Simulation summary

RPBE run on half-Heusler BiErPd finished: bulk modulus = 74 GPa
revPBE+D3 run on 1T-CrTe2 (remark: D3 may have made this false) finished: spin moment of Cr = 2.57 μB
DFT (LDA) run on bixbyite In2O3 finished: formation energy = -1.88 eV/atom [measured: formation enthalpy = -222.47 kcal/mol (298 K)]
rVV10 run on bcc Ta finished: longitudinal speed of sound = 4.20 km/s, transverse speed of sound = 2.03 km/s, Debye temperature = 255 K [measured: longitudinal speed of sound = 4.16 km/s, transverse speed of sound = 2.09 km/s, Debye temperature = 230 K (bcc, calorimetric)]
DFT-PBE run on monoclinic B2BaCuO5 (space group C2, monoclinic) finished: computed least direct gap = 1.00 eV
rVV10 run on claudetite (As2O3) finished: lattice constant a = 4.559 Å, lattice constant b = 12.855 Å, lattice constant c = 6.761 Å, cell angle β = 127.03 degrees [measured: a = 4.546, b = 13.001 Å (X-ray diffraction, on the paper's own axes)]
B3LYP run on monoclinic S3Zr (space group P21/m, monoclinic) (remark: it relaxed far from the starting structure; without LO-TO splitting) finished: highest zone-center phonon = 536 cm-1 [measured: highest zone-centre phonon = 527 cm⁻¹ (monoclinic S3Zr type, Raman spectroscopy)]
DFT-HSE06 run on orthorhombic CoFe2O4 (space group Imma, orthorhombic) finished: formation energy = -1.72 eV/atom [measured: CoFe2O4 (Fd-3m): formation enthalpy = -1089 kJ/mol, or -1.6119 eV/atom (298 K)]
rVV10 run on wurtzite GaN (space group P63mc, hexagonal) finished: lattice constant a = 3.236 Å, lattice constant c = 5.280 Å [measured: a = 3.189, c = 5.185 Å (300 K)]
vdW-DF3-opt2 run on orthorhombic BeSiN2 (space group Pna21) finished: elastic constant C33 = 519 GPa, elastic constant C44 = 156 GPa, elastic constant C66 = 184 GPa
DFT-PBEsol run on HgCl (space group I4/mmm) (remark: the highest of several in any direction) finished: LO phonon at Γ = 280 cm⁻¹
r2SCAN with spin-orbit coupling run on orthorhombic PdSe2, r2SCAN-optimized structure finished: computed band gap = 0.36 eV [measured: band gap = 0.5 eV (layered pentagonal, optical transmission and reflection)]
DFT-r2SCAN run on ilmenite BiNaO3 (space group R-3, rhombohedral) finished: cohesive energy = 3.63 eV per atom
DFT (LDA) run on cubic CoSnTi (space group F-43m, cubic) finished: magnetic moment = 0.00 μB/atom [measured: saturation moment per atom = 0.119 μB (C1_b half-Heusler)]
PBE+U run on CoPS3 (space group C2/m) finished: volume = 22.8 Å³/atom
revPBE run on monoclinic Ba3Se9Ta2 (space group P21/c, monoclinic) (remark: it relaxed far from the starting structure) finished: volume = 32.5 Å³/atom [measured: volume = 28.37 Å³/atom (273 K, diffraction)]
r2SCAN+rVV10 with independent particles and r2SCAN+rVV10's gap, at 589 nm run on rock salt ClRb (space group Fm-3m, cubic), structure relaxed with r2SCAN+rVV10 finished: refractive index = 1.60, birefringence = 0.000 [measured: refractive index = 1.49 (rocksalt, single crystal)]
optB88-vdW run on B1 CTh finished: volume = 19.2 Å³/atom
optB88-vdW run on zinc-blende ZnS (space group F-43m) finished: lattice constant a = 5.433 Å [measured: a = 5.409 Å (zincblende, pure end member of linear composition fit)]
r2SCANh run on β-Ga2O3 finished: volume = 10.4 Å³/atom [measured: volume = 10.44 Å³/atom (273 K, diffraction)]
r2SCAN+D4 run on Ba2Cu3O4Cl2 (space group I4/mmm) finished: lattice constant a = 5.492 Å, lattice constant c = 13.949 Å [measured: a = 5.519, c = 13.834 Å (single crystal, single-crystal X-ray diffraction)]
RPBE run on cotunnite-type CaH2 finished: volume = 12.4 Å³/atom [measured: volume = 12.23 Å³/atom (293 K, diffraction)]
B3LYP run on rutile F2Zn (space group P42/mnm, tetragonal) finished: electronic permittivity = 2.31
HSE06+D3 run on GdFeO3 (space group Pnma) (remark: without LO-TO splitting) finished: highest zone-center phonon = 688 cm-1 [measured: highest zone-centre phonon = 640.5 cm⁻¹ (powder, 80 K, Raman)]
OFR2 run on Cu3N (space group Pm-3m) finished: lattice constant a = 3.776 Å [measured: a = 3.807 Å (ReO3 type)]
revTPSS run on L12 CrPt3 (space group Pm-3m, cubic) finished: volume = 14.4 Å³/atom [measured: volume = 14.52 Å³/atom (diffraction)]
rev-vdW-DF2 run on orthorhombic CdSb (space group Pbca, orthorhombic) finished: bulk modulus = 42 GPa
MS2 run on perovskite CoHoO3 (remark: 4f levels left out) finished: computed least direct gap = 1.66 eV
optB88-vdW run on InTe-II (remark: without LO-TO splitting) finished: highest zone-center phonon = 80 cm-1
PBE0 run on rutile SnO2 (space group P42/mnm) (remark: of the electrons alone, at long wavelengths) finished: refractive index = 1.97, birefringence = 0.0932 [measured: refractive index = 2 (mean index), size of the birefringence = 0.096 (cassiterite, at 589 nm, mean value, natural mineral)]
r2SCANh run on defect chalcopyrite HgGa2Se4 (space group I-4), on the r2SCAN+rVV10 structure finished: computed band gap = 1.95 eV [measured: band gap = 1.8 eV (powder, 295 K, diffuse reflectance)]
vdW-DF-cx run on cubic BLi2Pt3 (space group P4332, cubic) finished: formation energy = -0.52 eV/atom